Computed values

Within rev-vdW-DF2, MnPS3 (manganese thiophosphate) [C2/m, monoclinic] is found to have a maximum site-projected spin moment of 4.156 μB. In the lab, MnPS3 (C2/m) shows an ordered moment of 4.43 μB (for Mn, by neutron diffraction). a (110)-oriented β-mercury(II) sulfide surface [F-43m, cubic] (thickness t = 4.2 Å) was studied in GGA-PBEsol, where its ionization potential equals 5.52 eV. When HgS (phase not stated) is measured, the ionisation energy is 5.9 eV (photoelectric threshold). Within HSE, an isolated sheet of SnO (tin(II) oxide) [Pmn21, orthorhombic] (number of layers: 2) is found to have a computed energy gap of 2.91 eV. As measured, SnO (P4/nmm) has an optical gap of 4.2 eV (nanostructure, 1 layer, electron energy-loss onset). Within GGA-PBE, a substitutional Ge impurity at the Al site (GeAl) (site 5 of 7) in Al7P2As5 [R3m, rhombohedral] (dopant: Ge, 14.3%) (remark: doubtful) is found to have a total spin moment per cell of 0.127 μB and a maximum site-projected spin moment of 0.038 μB. a (11-20)-oriented Al3PAs2 surface [P3m1, trigonal] (thickness t = 6.0 Å) was studied in GGA-PBE, where its ionization potential equals 5.42 eV. Within PBE+D3, a neutral O self-interstitial (O(i)) in α-Bi2SeO5 (32 atoms per supercell, pure elements as reference) (remark: doubtful: it includes the strain energy of another functional's geometry) is found to have an energy of formation of -0.26 eV. Within PET-OMat-S (machine-learned potential), a neutral Sn monovacancy (VSn) (next to 3 Se and 3 Te) in Sn3Se2Te [P-3m1, trigonal] (24 atoms per supercell, pure elements as reference) is found to have an energy of formation of 0.65 eV. Within GGA-PBE, a neutral H interstitial (H(i)) in B27 titanium monosilicide (in the silicon-rich limit, using a cell of 32 atoms) is found to have an energy of formation of 0.22 eV. Within r²SCAN, ordered PbS0.5Te0.5 [R-3m, rhombohedral] is found to have a cell length a of 4.423 angstrom, a unit cell dimension c of 21.62 angstrom, a ρ_calc of 7.808 g/cc, a ⟨dNN⟩ of 3.076 angstrom and a shortest nearest-neighbor distance of 3.023 angstrom. Within LAK, MoHf3N2 [Amm2, orthorhombic] is found to have a density of states within about 0.4 eV of the Fermi energy of 0.422 states/eV per atom. Within HSE06@PBE, an isolated sheet of Mo2WS3Se3 [Cm, monoclinic] (1-layer-thick film) (remark: doubtful) is found to have a CBM depth below vacuum of 3.53 eV. Within GGA-PBE, a (010)-oriented Sn2MgO3 surface [P21/m, monoclinic] (thickness t = 8.0 Å) is found to have a specific surface energy of 0.48 J m-2. Within AM05, a neutral Pd monovacancy (VPd) in B2 PdAl [Pm-3m, cubic] (in the aluminum-rich limit, using a cell of 32 atoms) (remark: doubtful: it includes the strain energy of another functional's geometry) is found to have an energy of formation of 0.18 eV. Within GGA-PBEsol, a substitutional Zr impurity at the Ti site (ZrTi) in WTiCN [P3m1, trigonal] (dopant: Zr, 11.1%) is found to have a cell length a of 2.898 angstrom, a unit cell dimension c of 5.585 angstrom, a mean dopant–neighbour distance over the 6 closest atoms of 2.247 angstrom and a relative change in volume per atom of 1.280 %. A substitutional N impurity at the Ge site (NGe) in ordered Ge0.125Si0.875 [R3m, rhombohedral] (1 out of 4) was studied in GGA-PBEsol, where its cell length a equals 3.820 angstrom, its unit cell dimension c equals 37.10 angstrom, its mean dopant–neighbour distance over the 4 closest atoms equals 2.024 angstrom and its relative change in volume per atom equals -4.072 %. Within PBEsol+D3, a neutral O self-interstitial (O(i)) in ZnBe5O6 [Cm, monoclinic] (36 atoms per supercell, pure elements as reference) (remark: doubtful: it includes the strain energy of another functional's geometry) is found to have an energy of formation of 2.39 eV.